formula  symmetry  system  theory  remark  result  experiment
Sc$_{3}$InS$_{6}$  R3, No. 146  arsenic substituting for sulfur (As$_\text{S}$) (site 2 of 2), 4.17% As-doped  DFT (LDA)  doubtful  calculated max. energy gap near E$_{F}$ 0.578 eV  -
Zn2TiO4  P4322  S substituting for O (next to 1 Ti and 3 Zn), 1 in 16  DFT-r2SCAN  -  calculated max. energy gap near E$_{F}$ 2.040 eV; calculated HOMO-LUMO gap 2.040 eV  undoped Zn2TiO4 (cubic inverse spinel, Fd-3m): optical gap = 3.44 eV (direct Tauc plot, phase assigned within multiphase powder, diffuse reflectance Tauc plot)
Cd$_{3}$HgS$_{4}$  P-43m, No. 215  -  DFT-PBEsol  -  calculated max. energy gap near E$_{F}$ 0.551 eV; calculated HOMO-LUMO gap 0.551 eV  -
SrCu$_{2}$O$_{4}$  I4$_{1}$/a, No. 88  selenium substituting for oxygen (Se$_\text{O}$), substituted fraction x = 1/16  DFT-HSE06  -  calculated max. energy gap near E$_{F}$ 1.342 eV; calculated HOMO-LUMO gap 1.342 eV  -
hafnium trisulphide  P2$_{1}$/m, No. 11  -  HSE06+D3(BJ)  -  calculated max. energy gap near E$_{F}$ 1.874 eV; calculated HOMO-LUMO gap 1.874 eV  optical gap = 2.8 eV (ZrSe3 type, optical absorption)
2H-MoTe2  P63/mmc  -  DD-RSH-CAM  -  calculated max. energy gap near E$_{F}$ 1.135 eV; calculated HOMO-LUMO gap 1.135 eV  band gap = 1.0 eV (2H, indirect, bulk)
chalcopyrite-type zinc silicon diphosphide  -  -  DFT-HSE06  -  calculated max. energy gap near E$_{F}$ 2.006 eV; calculated HOMO-LUMO gap 2.006 eV  band gap = 2.1 eV (chalcopyrite, earlier experiments on single crystals)
disodium hexatitanate  C2/m, No. 12  cadmium substituting for sodium (Cd$_\text{Na}$), substituted fraction x = 1/4  DFT-HSE06  -  calculated max. energy gap near E$_{F}$ 3.417 eV; calculated HOMO-LUMO gap 1.299 eV; cell spin magnetic moment 1 μ_B; largest on-site spin moment 0.658 μ_B  undoped Na2Ti6O13 (C2/m): band gap = 3.5 eV (powder)
HgZn$_{3}$Se$_{3}$Te  Pm, No. 6  sulfur substituting for selenium (S$_\text{Se}$) (next to 1 Hg and 3 Zn), 8.33% S-doped  DFT-HSE06  -  calculated max. energy gap near E$_{F}$ 1.081 eV; calculated HOMO-LUMO gap 1.081 eV  -
NaLa$_{2}$NbO$_{6}$  R3, No. 146  neutral vacancy on the lanthanum sublattice (V$_\text{La}$) (site 2 of 2), 30-atom simulation cell  DD-r²SCANH  doubtful  calculated max. energy gap near E$_{F}$ 3.006 eV  -
K$_{3}$PdH$_{5}$  P4/mbm, No. 127  strontium substituting for potassium (Sr$_\text{K}$) (10-fold site), substituted fraction x = 1/12  DFT-HSE06  -  calculated max. energy gap near E$_{F}$ 3.444 eV; cell spin magnetic moment 1 μ_B; largest on-site spin moment 0.054 μ_B  -
Al8P3As4Sb  Pm  neutral P vacancy (site 2 of 3), 64-atom cell  DFT-HSE06  -  calculated max. energy gap near E$_{F}$ 0.470 eV; calculated HOMO-LUMO gap 0.000 eV  -
bismuth orthosilicate  I-43d, No. 220  cobalt substituting for bismuth (Co$_\text{Bi}$), substituted fraction x = 1/8  DFT-PBEsol  -  calculated max. energy gap near E$_{F}$ 2.295 eV; calculated HOMO-LUMO gap 0.523 eV  undoped Bi4Si3O12 (I-43d): optical gap = 4.35 eV (single crystal, transmission cut-off wavelength)
rhombohedral barium bismuth oxide  R-3, No. 148  -  PBE0  -  calculated max. energy gap near E$_{F}$ 1.731 eV; calculated HOMO-LUMO gap 1.731 eV  -
rhombohedral Al3GaInSb5  R3m, no. 160  arsenic replacing antimony (AsSb) (site 3 of 5), on 1 of 20 sublattice sites  RS-DDH  -  calculated max. energy gap near E$_{F}$ 0.608 eV; calculated HOMO-LUMO gap 0.608 eV  -
In$_{3}$Ga$_{5}$Sb$_{8}$  P-4m2, No. 115  -  DFT-HSE06  -  calculated max. energy gap near E$_{F}$ 0.397 eV; calculated HOMO-LUMO gap 0.397 eV  -
beta-magnesium molybdate  -  vanadium substituting for molybdenum (site 2 of 2), substituted fraction x = 1/4  TASK  -  calculated max. energy gap near E$_{F}$ 3.767 eV; calculated HOMO-LUMO gap 0.401 eV  MgMoO4 (C2/m): optical gap = 4.97 eV (the energy at which the edge's Urbach tails converge, from 100 to 500 K, by optical absorption, on a single crystal)
iron(III) arsenate  P-1, No. 2  -  RS-DDH  -  calculated max. energy gap near E$_{F}$ 4.474 eV; calculated HOMO-LUMO gap 4.474 eV; largest on-site spin moment 4.057 μ_B  FeAsO4 (P21/c): ordered moment = 4.01 μB (for Fe, 4.2 K, time-of-flight neutron powder diffraction)
Cs2CdS2  Ibam  Zn substituting for Cd, 1 in 6  DFT-PBEsol  -  calculated max. energy gap near E$_{F}$ 2.369 eV; calculated HOMO-LUMO gap 2.369 eV  -
InGaN$_{2}$  Cc, No. 9  aluminum substituting for indium (Al$_\text{In}$) (site 1 of 2), substituted fraction x = 1/12  rev-vdW-DF2  -  calculated max. energy gap near E$_{F}$ 0.661 eV; calculated HOMO-LUMO gap 0.661 eV  In0.5Ga0.5N (alloy, wurtzite, P63mc): band gap = 1.75 eV (film, 295 K, optical absorption)
BaAgSeF  P4/nmm  -  r²SCAN0  -  calculated max. energy gap near E$_{F}$ 3.256 eV; calculated HOMO-LUMO gap 3.256 eV  -
Sn3O4  P21/c  Hf substituting for Sn (6-fold site), 1 in 12  DD-RSH-CAM  -  calculated max. energy gap near E$_{F}$ 2.872 eV; calculated HOMO-LUMO gap 2.872 eV  Sn3O4 (P21/c): band gap = 2.61 eV (nanostructure, diffuse reflectance)
Rb$_{2}$TaSCl$_{5}$  I4mm, No. 107  neutral vacancy on the rubidium sublattice (V$_\text{Rb}$), 36-atom simulation cell  DFT-HSE06  -  calculated max. energy gap near E$_{F}$ 3.268 eV; calculated HOMO-LUMO gap 0.000 eV  -
Mg$_{3}$ZnO$_{4}$  Imm2, No. 44  neutral vacancy on the zinc sublattice (V$_\text{Zn}$), 32-atom simulation cell  TPSS  -  calculated max. energy gap near E$_{F}$ 2.581 eV; calculated HOMO-LUMO gap 0.000 eV  -